DFT results

SnCdSSe [Pmm2] / HSE06 / calculated minimum vertical band gap 1.567 eV
Cs2Zn3ZrF12 (cesium zinc zirconium fluoride) [No. 166], (0001)-plane biaxial strain: +2.4% / HSE06 / calculated minimum vertical band gap 6.036 eV
K3Ta2NbO9 (potassium tantalum niobium oxide) [No. 123], under +6.75% shear between [100] and [001] / PBEsol / calculated minimum vertical band gap 1.996 eV
HgZnSeTe [No. 160] / r²SCAN (remark: doubtful: the gap is so narrow that the bands may be crossed or inverted) / calculated minimum vertical band gap 0.126 eV
InGa2As2P [P3m1] / PBEsol+D3(BJ) / calculated minimum vertical band gap 0.510 eV
lithium metaphosphate [No. 160] / PBE0@PBE / calculated minimum vertical band gap 6.039 eV
Sc3InN4 [Pm-3m], at 15 GPa / r²SCAN / calculated minimum vertical band gap 1.056 eV
Ga3AlN4 (gallium aluminum nitride) [No. 156] / GW (G0W0@PBE) / calculated minimum vertical band gap 3.597 eV; vs expt.: Ga3AlN4 (alloy, P63mc): band gap 3.95 eV (film, 106 nm, 300 K, spectroscopic ellipsometry)
GeSi3 [No. 156], 2 GPa / PBE / calculated minimum vertical band gap 0.734 eV
Sn3GeSi2N8 [Pm] / PBEsol / calculated minimum vertical band gap 1.370 eV
PbGeSSe [No. 6], (001)-plane biaxial strain: +1.2% / PBE0 / calculated minimum vertical band gap 1.922 eV
PbSn3O4 [Cm] / GW (G0W0@PBE) / calculated minimum vertical band gap 1.862 eV
Ag2PbO2 [C2/c] / HSE06@PBE / calculated minimum vertical band gap 2.704 eV
BaFCl [F-43m], at 8 GPa / PBE+D3 / calculated minimum vertical band gap 6.533 eV
Ba2SrTi3O9 (barium strontium titanium oxide) [No. 38], (001)-plane biaxial strain: +2.4% / PBEsol / calculated minimum vertical band gap 2.436 eV
Hf3S4Se2 [No. 164], (0001)-plane biaxial strain: +0.5% / HSE06@PBE / calculated minimum vertical band gap 2.322 eV